Computed values

Compound, Symmetry, Case, Theory, Remark, Result, expt.
niobium molybdenum nitride NbMoN, "P4/nmm, No. 129", -1% equibiaxial strain in (001), WC, -, calculated band gap 0.00 eV, -
bismuth orthotantalate, "Cmc21, No. 36", -, DFT (PBEsol), -, low-frequency dielectric constant 109.6, "BiTaO4 (phase not stated): static permittivity 43.5 (ceramic, at microwave frequency)"
CN2TaTi2, "Cm, No. 8", -, PBEsol+DMFT, -, maximum dynamically screened moment of a d shell in the paramagnetic state 0.219 μB; largest unscreened (instantaneous) d-shell local moment 1.447 μB; quasiparticle mass renormalisation 1.178, -
intermetallic LaAgPb, "P63mc, No. 186", -, DFT-LDA, -, density of states within about 0.2 eV of the Fermi energy 0.196 states/eV per atom, -
ordered CaAuAs0.5P0.5, "C2/m, No. 12", -, PET-OMat-S+D3(BJ) (machine-learned potential), -, bulk elastic modulus 74 GPa, -
MnPt2, Immm, on the lattice of VPt2, r2SCAN meta-GGA, without LO-TO splitting, highest optical phonon frequency at Γ 227 cm^-1, -
MgSSe2Zn2, "Cmc21, No. 36", -, DFT (PBEsol), -, bulk elastic modulus 62 GPa, -
hafnium molybdenum germanide HfMoGe, "Pnma, No. 62", +4.5% equibiaxial strain in (100), DFT (PBEsol), -, density of states within about 0.4 eV of the Fermi energy 0.515 states/eV per atom; total energy per atom referenced to zero strain 61.83 meV per atom; mean in-plane stress (negative in compression) 12.26 GPa, -
intermetallic MnCo4Ga3, "R-3m, No. 166", -, PBEsol+DMFT, -, maximum dynamically screened moment of a d shell in the paramagnetic state 3.418 μB; largest unscreened (instantaneous) d-shell local moment 3.602 μB, -
ordered Rb0.5K0.5LiTe, "P4mm, No. 99", -, DD-r²SCANH, -, calculated band gap 3.99 eV, -
ordered Ba0.25Sr0.75S, "P4/mmm, No. 123", -, SevenNet-l3i5 (machine-learned potential), -, elastic tensor component C44 18.68 GPa; Poisson's ratio from the Hill-averaged bulk and shear moduli 0.275; polycrystalline longitudinal sound velocity 4.559 km s⁻¹; transverse elastic wave velocity in the polycrystal 2.538 km s⁻¹; elastic Debye temperature θD 272.5 K, -
ordered Cd0.2Hg0.4Zn0.4Se, "R3m, No. 160", -, HSE06 hybrid DFT, -, V/N 26.8 Å³ per atom, -
SnGeSi, P-3m1, "+4.5% biaxial strain in the (0001) plane, other dimensions held", HSEsol, -, calculated band gap 0.00 eV, -
ordered Zn0.25Cd0.5Hg0.25S0.75Se0.25, "Pm, No. 6", -, HSE06 hybrid DFT, -, enthalpy of formation -0.67 eV per atom, -
sodium zinc oxide Na2ZnO2, "Ibam, No. 72", -, evGW0@r²SCAN, -, calculated smallest valence-to-conduction band gap at the same k-point 3.825 eV, -
chalcopyrite CuInS2, I-42d, +3% biaxial strain in the (001) plane, DFT (PBEsol), -, V/N 21.1 Å³ per atom, unstrained CuInS2 (I-42d): volume 21.22 Å³/atom (diffraction)
copper mercury scandium selenide CuHg2ScSe4, "I-4, No. 82", -, r2SCAN meta-GGA, -, calculated band gap 0.83 eV, -
intermetallic Ir2PtNiAl2, "P4mm, No. 99", -, HSEsol, -, density of states within about 0.2 eV of the Fermi energy 0.368 states/eV per atom, -
vanadium molybdenum nitride VMoN, "P31m, No. 157", -, r2SCAN meta-GGA, -, bulk resistivity at room temperature 65.3 μΩ cm, -
pyroxene-type BiGaO3, -, uniaxial strain ε = +2.4% along [001], HSE06+BSE, -, RI at 589 nm (incl. excitons) 2.330, -
titanium ruthenium telluride TiRuTe, "F-43m, No. 216", lattice parameters set to TiFeTe values, GW (G0W0@r²SCAN), -, calculated band gap 1.29 eV, -
intermetallic Ir2RhAg, "Pmm2, No. 25", -, DFT (PBEsol), without LO-TO splitting, highest optical phonon frequency at Γ 220 cm^-1, -
θ-aluminum(III) oxide, "C2/m, No. 12", uniaxial strain ε = -1.5% along [010], r²SCAN+rVV10, -, V/N 9.2 Å³ per atom, unstrained Al2O3 (C2/m): volume 9.37 Å³/atom (diffraction)
ordered Cd0.4Zn0.6Se0.8Te0.2, "Imm2, No. 44", -, HSE06 hybrid DFT, -, calculated smallest valence-to-conduction band gap at the same k-point 1.509 eV, -